{"formula": "Co2FeCl7", "sg": "P1", "xc": "r²SCAN+U", "density [g/cm3]": 3.02, "energy relative to the most stable decomposition products [meV/atom]": 37}
{"formula": "Ir2MnAl", "sg": "R-3m", "xc": "r²SCAN with spin-orbit coupling, self-consistent", "self-consistent r2SCAN magnetocrystalline anisotropy constant K [MJ/m³]": 13.76, "magnetocrystalline anisotropy energy (MAE) per magnetic atom from self-consistent r²SCAN calculations [meV]": 4.703}
{"formula": "NiFe2F6", "sg": "P1", "xc": "r²SCAN+U", "net magnetic moment μ [Bohr magnetons per atom]": 0.7}
{"formula": "TlIO4", "sg": "I41/a", "xc": "derived from G0W0@HSE06", "Eg(G0W0) − Eg(HSE06) [eV]": 1.53}
{"formula": "CoAl", "sg": "P213", "xc": "DFT-PBE", "net magnetic moment μ [Bohr magnetons per atom]": 0.0}
{"formula": "ZrAl2", "sg": "Fd-3m", "xc": "the RPA on formation and cohesion (on PBEsol's orbitals)", "remark": "from hcp Zr", "RPA energy of formation ΔEf [eV/atom]": -0.56, "observed": "ZrAl2 (P63/mmc): formation enthalpy -147 kJ/mol (298.15 K, value recommended from a review of earlier thermodynamic measurements)"}
{"formula": "KFeCl4", "sg": "P1", "xc": "r²SCAN+U+rVV10", "cell volume per atom [A^3/atom]": 28, "observed": "KFeCl4 (P21): volume 29.37 Å³/atom (293 K, diffraction)"}
{"formula": "CaCO3", "sg": "P213", "xc": "DFT-PBE", "net magnetic moment μ [Bohr magnetons per atom]": 0.0}